DFT results

Compound	Symmetry	Theory	Single-crystal elastic constant C33 [GPa]	Single-crystal elastic constant C44 [GPa]	Single-crystal elastic constant C66 [GPa]	expt.
chalcopyrite CuInSe2	I-42d, tetragonal	optB88-vdW	71.4	28.7	28.8	-
gallium arsenide GaAs	-	OFR2	116	57.5	57.5	C44 59.4 GPa (at room temperature, on a single crystal)